compound  space group  functional  volume per atom [Å³ per atom]  observed
CrF5  C2/c  r2SCAN+U+rVV10  11.9  -
Ca5Si3F  I4/mcm  r2SCAN  23.7  -
scheelite CrCaO4  -  r2SCAN  12.3  CrCaO4 (I41/amd): volume 13.89 Å³/atom (diffraction)
RhAuZn  P63/mmc  r2SCAN  14.9  -
YSc5  R32  r2SCAN  26.4  -
In3TlY4  P4/mmm  r2SCAN  26.6  -
PtLaGe2  Cmcm  r2SCAN  21.2  -
Cu7Ge  Fm-3m  r2SCAN  11.9  -
ZnRhCoNb  F-43m  r2SCAN  13.9  -
Ru2MgSr3O9  P-3m1  r2SCAN  12.2  -
MnMgCsBr5  C2/c  r2SCAN+U+rVV10  33.1  -
TiAgCsO3  C2/c  r2SCAN  18.9  -
AuRu2Pa  P4/mmm  r2SCAN  17.1  -
PuNi5  P6/mmm  r2SCAN  13.3  volume 13.62 Å³/atom (diffraction)
AlAuZr2  Pmmm  r2SCAN  19.3  -
Sc4CTe2S  P2/m  r2SCAN  19.9  -
BiSb2  Cm  r2SCAN+rVV10  32.4  -
Sc8CSe4S3  R-3m  r2SCAN  18.4  -
Ni3Ca2As4  P4mm  r2SCAN  17.6  -
HfAgRbF6  P-31c  r2SCAN  20.0  -
Mn5CaCl12  C2/m  r2SCAN+U+rVV10  23.6  -
AgMgCrCl6  P-31c  r2SCAN+U  22.3  -
In2Au7SrSi2  C2/m  r2SCAN  21.6  -
NpAcO4  C2/c  r2SCAN+U  15.7  -